{"compound": "Ba2TeO5", "space_group": "C2/c, no. 15", "method": "r2SCAN meta-GGA", "calculated SOC-corrected minimum direct gap [eV]": 3.29}
{"compound": "Ba2CdBiSb", "space_group": "Cmc21, no. 36", "method": "r2SCAN+rVV10", "calculated SOC-corrected minimum direct gap [eV]": 0.33}
{"compound": "Ba3Sr3Sb2P4", "space_group": "P-62m", "method": "r2SCAN+rVV10", "calculated SOC-corrected minimum direct gap [eV]": 0.87}
{"compound": "ThV2O7·2H2O", "space_group": "P-1", "method": "r2SCAN meta-GGA", "calculated SOC-corrected minimum direct gap [eV]": 3.57}
{"compound": "Ra3Y2O5Cl2", "space_group": "I4/mmm", "method": "r2SCAN meta-GGA", "calculated SOC-corrected minimum direct gap [eV]": 4.45}
{"compound": "C6H17Cl2N3O5Pt", "space_group": "P-1", "method": "r2SCAN+rVV10", "calculated SOC-corrected minimum direct gap [eV]": 3.00}
{"compound": "K2ZrRe2N6", "space_group": "C2/m, no. 12", "method": "r2SCAN meta-GGA", "calculated SOC-corrected minimum direct gap [eV]": 1.32}
{"compound": "C12H22IPSi", "space_group": "P21, no. 4", "method": "r2SCAN+rVV10", "calculated SOC-corrected minimum direct gap [eV]": 2.91}
{"compound": "K2TlLaF8", "space_group": "P2/m, no. 10", "method": "r2SCAN meta-GGA", "calculated SOC-corrected minimum direct gap [eV]": 3.76}
{"compound": "RaSr2Y6O12", "space_group": "P-6", "method": "r2SCAN meta-GGA", "calculated SOC-corrected minimum direct gap [eV]": 3.63}
{"compound": "PaAsS4", "space_group": "C2, no. 5", "method": "r2SCAN+rVV10", "calculated SOC-corrected minimum direct gap [eV]": 1.33}
{"compound": "Rb4AuICl2", "space_group": "P2/m", "method": "r2SCAN+rVV10", "calculated SOC-corrected minimum direct gap [eV]": 3.45}
{"compound": "LiAgSnCl4", "space_group": "Imma, no. 74", "method": "r2SCAN+rVV10", "calculated SOC-corrected minimum direct gap [eV]": 3.38}
{"compound": "Na3Y2BiSe6", "space_group": "C2/m, no. 12", "method": "r2SCAN+rVV10", "calculated SOC-corrected minimum direct gap [eV]": 2.36}
{"compound": "Ca3Sn2S7", "space_group": "Ima2", "method": "r2SCAN+rVV10", "calculated SOC-corrected minimum direct gap [eV]": 2.51}
{"compound": "Rb2Sn2BiSb", "space_group": "P3m1, no. 156", "method": "r2SCAN+rVV10", "calculated SOC-corrected minimum direct gap [eV]": 0.11}
{"compound": "Cs4Re6S13", "space_group": "C2/c, no. 15", "method": "r2SCAN+rVV10", "calculated SOC-corrected minimum direct gap [eV]": 1.54}
{"compound": "KHg2RhF8", "space_group": "P2/m, no. 10", "method": "r2SCAN meta-GGA", "calculated SOC-corrected minimum direct gap [eV]": 1.06}
{"compound": "Mg2Al2Te2S3", "space_group": "P-3m1, no. 164", "method": "r2SCAN+rVV10", "calculated SOC-corrected minimum direct gap [eV]": 3.16}
{"compound": "TlGe3Br7", "space_group": "C2/m, no. 12", "method": "r2SCAN+rVV10", "calculated SOC-corrected minimum direct gap [eV]": 1.95}
{"compound": "AgPbBiCl6", "space_group": "P-31c, no. 163", "method": "r2SCAN+rVV10", "calculated SOC-corrected minimum direct gap [eV]": 1.93}
{"compound": "Sr2MgWO6", "space_group": "C2/m, no. 12", "method": "r2SCAN meta-GGA", "calculated SOC-corrected minimum direct gap [eV]": 3.44, "observed": "Sr2MgWO6 (I4/m): optical gap = 3.6 eV (at room temperature, from the onset of optical absorption)"}
{"compound": "RaPbSe2", "space_group": "Pmm2, no. 25", "method": "r2SCAN+rVV10", "calculated SOC-corrected minimum direct gap [eV]": 0.75}
{"compound": "RbBi(SCN)4", "space_group": "P21212, no. 18", "method": "r2SCAN meta-GGA", "calculated SOC-corrected minimum direct gap [eV]": 2.32}
{"compound": "IrAsP", "space_group": "P21/c, no. 14", "method": "r2SCAN meta-GGA", "calculated SOC-corrected minimum direct gap [eV]": 1.20}
{"compound": "Bi2ThO4Se", "space_group": "P4/mmm, no. 123", "method": "r2SCAN meta-GGA", "calculated SOC-corrected minimum direct gap [eV]": 0.71}
{"compound": "C13H11IN2O4S", "space_group": "P-1, no. 2", "method": "r2SCAN+rVV10", "calculated SOC-corrected minimum direct gap [eV]": 2.21}
{"compound": "RaGeO3", "space_group": "P212121, no. 19", "method": "r2SCAN meta-GGA", "calculated SOC-corrected minimum direct gap [eV]": 4.04}
{"compound": "Tl5AsBr8", "space_group": "F-43m, no. 216", "method": "r2SCAN+rVV10", "calculated SOC-corrected minimum direct gap [eV]": 2.21}
{"compound": "Tl2MoO2F4", "space_group": "Ama2, no. 40", "method": "r2SCAN meta-GGA", "calculated SOC-corrected minimum direct gap [eV]": 3.40}
{"compound": "CsPaWO6", "space_group": "Imma, no. 74", "method": "r2SCAN meta-GGA", "calculated SOC-corrected minimum direct gap [eV]": 2.15}
{"compound": "BaBi6O4(AsO4)4", "space_group": "P-1", "method": "r2SCAN meta-GGA", "calculated SOC-corrected minimum direct gap [eV]": 3.41}